Simulation summary

Q: What does SevenNet-0 (machine-learned potential) give for a neutral Ge vacancy (site 1 of 2) in BaIr4Ge6 (I-42m) (33-atom cell, from the pure elements)?
A: The defect formation energy is 0.65 eV.

Q: What does DFT-LDA give for the (110) surface of MnNi2Al3 (P4/mmm) (4.0 Å film)?
A: The work function is 4.67 eV.

Task: estimate the HISS+SOC result for the (10-11) surface plane of Ga3Ba (No. 194) (t_film = 3.6 Å) (remark: doubtful: this k-mesh is coarse for a metal).
Answer: electron affinity 3.60 eV

Task: estimate the r2SCAN meta-GGA result for Nb2O2F3 (C2/c).
Answer: lattice constant a 13.00 Å, lattice constant b 5.176 Å, lattice constant c 5.716 Å, density 5.059 g/cm³, mean distance to the nearest neighbour 2.011 Å and β of the conventional cell 110.2 °
Measurements on Nb2O2F3 (C2/c) find b = 5.161 Å (X-ray diffraction, on the paper's own axes).